PET-OMat-S (machine-learned potential) gives PtTa₅ (Cmmm, no. 65) a lowest q = 0 optical phonon frequency ν_opt (minus sign if imaginary) of 88.24 cm^-1. rev-vdW-DF2 gives SrGeNb₂O₈ (C2/m, no. 12) (biaxially strained by -3% in the (001) plane) an average volume per atom of 14.5 A^3/atom. r2SCAN+SOC gives GaInCa₂N₂ (P4mm, no. 99) (at 6 gigapascals) an average DOS within approximately ±0.2 eV of the Fermi level of 0.127 states/eV per atom. LC-ωPBE gives AlZn₂LiO₄ (I4̄2m, no. 121) an average volume per atom of 10.9 A^3/atom. DFT (r2SCAN) gives Ca₂SrBaP₂O (I4mm, no. 107) (remark: without LO-TO splitting) a highest Γ-point phonon frequency of 382 cm^-1. hybrid DFT (HSE06) gives TaInO₄ (Cmmm, no. 65) (biaxially strained by +3% in the (001) plane) a theoretical Eg of 3.91 eV. MACE-MPA-0 (machine-learned potential) gives Zn2Hg2STe3 (R3m) a ΔEf of -0.33 eV atom⁻¹. DFT (PBEsol) gives SrCu2SiS4 (I-42m) a theoretical lowest direct band-gap energy E_dir of 1.320 eV. Measurements on SrCu2SiS4 (P31) find a smallest direct gap of 3.4 eV (powder, diffuse reflectance). PET-OMat-S (machine-learned potential) gives BaSe (P6₃/mmc, no. 194) an average volume per atom of 37.0 A^3/atom. Measurements on BaSe (Fm-3m) find a volume of 35.94 Å³/atom (diffraction). OFR2 predicts that AlInN₂ (P3m1, no. 156) (biaxially strained by -0.5% in the (112̄0) plane) has an elastic strain energy of 0.695 meV atom⁻¹ and an avg. in-plane stress (+ = tension) of -1.597 GPa. DFT (PBEsol) gives Al₂InBP₄ (P3m1, no. 156) (remark: without LO-TO splitting) a highest Γ-point phonon frequency of 690 cm^-1. hybrid DFT (HSE06) predicts that PdPt₂Co (P1̄, no. 2) has an average DOS within approximately ±0.4 eV of the Fermi level of 0.417 states/eV per atom, a spin polarization near the Fermi level of -16.20 % and a maximum local spin moment of 2.479 μB. DFT (PBEsol) gives Mo₃V₄ (R3̄m, no. 166) a lowest q = 0 optical phonon frequency ν_opt (minus sign if imaginary) of 171.4 cm^-1, a basal-plane resistivity due to electron-phonon scattering at 300 K of 10.88 μΩ-cm, a phonon-limited resistivity along the c axis at 300 K of 10.62 μΩ-cm, an EPC constant λ of 0.394 and an electron MFP at 300 K of 7.311 nm. PET-OMat-S+D3(BJ) (machine-learned potential) predicts that CuF₃ (C2/m, no. 12) (biaxially strained by -2.4% in the (001) plane) (remark: without LO-TO splitting) has a highest Γ-point phonon frequency of 501 cm^-1. HSE06+D3(BJ) gives Sb2Sc2Se3STe2 (Cm) a directional harmonic mean hole mass ⟨1/mh*⟩⁻¹ of 0.329 mₑ and an alloy formation enthalpy from the Cm parent compounds SbScSe₂Te and SbScS₂Te of -10.67 meV atom⁻¹. PET-OMAD-S+D3(BJ) (machine-learned potential) gives Cl (Cmce, no. 64) (at 4 gigapascals) a lowest q = 0 optical phonon frequency ν_opt (minus sign if imaginary) of 38.68 cm^-1. DFT (PBEsol) gives Hf5TiIn2 (C222) a polycrystalline shear wave velocity of 2.289 km s⁻¹ and a Debye temperature from elastic wave velocities of 276.8 K. EAM (force field) gives Ag2CuAl9 (P-3m1) a C44 of 29.75 GPa, a Hill-averaged Poisson ratio of 0.355, an isotropic aggregate VP of 5.722 km s⁻¹, a polycrystalline shear wave velocity of 2.712 km s⁻¹ and a Debye temperature from elastic wave velocities of 358.2 K. DFT (PBEsol) gives CoV₃Hf₂ (R3̄m, no. 166) a bulk modulus of 178 GPa. hybrid DFT (HSE06) gives NbHf₂C₃ (P3̄m1, no. 164) a C33 of 549.5 GPa, a C44 of 228.4 GPa, a Hill-averaged Poisson ratio of 0.186, an isotropic aggregate VP of 7.102 km s⁻¹, a polycrystalline shear wave velocity of 4.412 km s⁻¹ and a Debye temperature from elastic wave velocities of 633.2 K. r2SCAN+SOC gives ZnLa₄ (I4/mmm, no. 139) an average DOS within approximately ±0.4 eV of the Fermi level of 1.308 states/eV per atom. MACE-MPA-0 (machine-learned potential) gives Al₃ZnCa₂ (R3̄m, no. 166) a lowest q = 0 optical phonon frequency ν_opt (minus sign if imaginary) of 115.8 cm^-1. PET-OMAD-S (machine-learned potential) gives ZnBe₃Se₄ (P4̄3m, no. 215) a lattice thermal conductivity (κxx + κyy + κzz)/3 at 300 K of 29.11 W/(m·K) and an average κL at 300 K (isotopically pure) of 33.38 W/(m·K). MACE-MPA-0 (machine-learned potential) gives Cu2PdZn3 (P4/mmm) (remark: doubtful: the cell is unstable against strain in DFT) a bulk modulus of 116 GPa.